Computed values

HSE06@PBE predicts that monoclinic AlGaO₃ [C2/m] (+1.8% shear strain between [010] and [001]) has a computed band gap of 5.17 eV. In experiments on AlGaO3 (alloy, R-3c), the band gap is 6.45 eV (film, XPS energy-loss onset).
MACE-MPA-0 (machine-learned potential) predicts that rhombohedral Au₃Ba₂O₈Sb₃ [R32] has a volume of 16.9 Å³ per atom.
r2SCAN gives rhombohedral GaInO₃ [R32] a formation energy of -1.90 eV per atom.
PBEsol predicts that tetragonal HfO₈Sn₃ [P-42m] (at 2 GPa) has a volume of 11.2 Å³ per atom.
PBE+D2 predicts that tetragonal As₇In₈P [I-42m] (remark: doubtful: it includes the strain energy of another functional's geometry) has a formation energy of 0.02 eV per atom.
PBEsol predicts that VCo2 [P-3m1] has a formation energy of 0.04 eV per atom.
PBE gives cubic Al₃Co [Pm-3m] (-3% uniaxial strain along [111]) a density of states within about 0.2 eV of the Fermi level of 0.369 states/eV per atom, an energy relative to the unstrained cell of 7.632 meV/atom and a uniaxial stress, positive in tension of -6.100 GPa.
r²SCAN+D3(BJ) predicts that 4H-ZnS [P63mc] (started as P63mc (form 1)) has a formation energy of -1.03 eV per atom. Experimentally, ZnS (phase not stated) has a formation enthalpy of -202.9 kJ/mol, or -1.051 eV/atom (298 K).